According to PBEsol, Cu2CdHfSe2Te2 [Fmm2, orthorhombic] (remark: doubtful) has a direction-averaged optical dielectric constant of 10.86 and a directionally averaged long-wavelength refractive index of 3.295.
According to r2SCAN, BaPdTe2O6 [C2/c] (remark: without LO-TO splitting) has an ω_max(Γ) of 791 1/cm.
According to r²SCAN+D3(BJ)-ATM, Cs2Na3LiF6 [C2, monoclinic] has a frequency of the highest optical mode at Γ in the computed cell of 423.2 1/cm and an energy relative to the composition-weighted average of CsNa2F3 and CsLi2F3 in their Immm forms of 6.454 meV atom⁻¹.
According to SevenNet-l3i5 (machine-learned potential), ZnAlNO [Pca21, orthorhombic] has a lowest q = 0 optical phonon frequency ν_opt (minus sign if imaginary) of 117.1 1/cm.
According to PBEsol, MgSc2Pt2 [Immm, orthorhombic] has a ρ(300 K) of 31.6 μΩ·cm.
According to HISS, Cu2ZnPbSe4 [I-4] has a volume per atom of 23.7 Å3/atom.
At the revM06 level, CdZnSeTe [P3m1] shows a calculated smallest valence-to-conduction band gap at the same k-point of 2.535 eV.
At the AM05 level, ordered Mg0.5Cd0.5GeP2 [I-4, tetragonal] (remark: doubtful: it includes the strain energy of another functional's geometry) shows an enthalpy of formation of -0.19 eV per atom.
According to r²SCAN-L, CuAu-ordered GaAlN2 [P-4m2] (+1.12% shear strain between [100] and [001]) has a calculated smallest valence-to-conduction band gap at the same k-point of 3.023 eV.
At the GAM level, Sc4P3Se [I4/mmm] shows an enthalpy of formation of -0.99 eV per atom.
According to LDA (VWN), Mo6PtCu [Pm-3, cubic] has an electronic DOS in a window of about ±0.2 eV centered on the Fermi energy of 0.844 states/eV per atom.
In experiments on CdCrF6 (R-3), the volume is 13.42 Å³/atom (diffraction). According to r2SCAN, CdCrF6 [R-3, rhombohedral] has a volume per atom of 13.3 Å3/atom.
At the HSE06 level, MnHfH6 [R-3m] shows a net magnetic moment μ of 0.12 μB per atom.
According to HISS+SOC, BaBi2ZrO6 [R-3, rhombohedral] has a calculated Eg of 4.12 eV.
At the PET-OMat-S (machine-learned potential) level, GaAl6Sb7 [R3m] shows a bulk modulus B0 of 49 GPa.
According to r2SCAN, Mo2MnVPt4 [Cmmm, orthorhombic] (remark: doubtful) has an enthalpy of formation of -0.42 eV per atom.
At the PBEsol level, Sr2CuO4 [I4/mmm] (at 8 GPa) (remark: without LO-TO splitting) shows an ω_max(Γ) of 638 1/cm.
According to LDA, RbCdYBr6 [P312, trigonal] has an electron effective mass m* of 0.52 m_0.
At the EAM (force field) level, TiNiCuAl [F-43m, cubic] shows an elastic constant C11 of 91.85 GPa, an elastic constant C12 of 95.47 GPa and an elastic constant C44 of 64.12 GPa.
According to PBEsol+SOC, SrRh3Zn2 [P6/mmm, hexagonal] (remark: doubtful: it includes the strain energy of another functional's geometry) has an enthalpy of formation of -0.29 eV per atom.
According to TASK, Al4N3P [Pm] (-1.5% biaxial strain in the (001) plane) has a calculated Eg of 1.68 eV.
According to PBEsol, Ba2Ag5LaSe5S [Cm] (remark: doubtful) has a direction-averaged optical dielectric constant of 8.522 and a directionally averaged long-wavelength refractive index of 2.919.
According to HLE17, Ga3AlAsSb3 [Pmm2] (+2.4% biaxial strain in the (100) plane, other dimensions held) has a calculated Eg of 0.00 eV.
At the BEEF-vdW level, GaBNP [Pmc21] shows an enthalpy of formation of -0.25 eV per atom.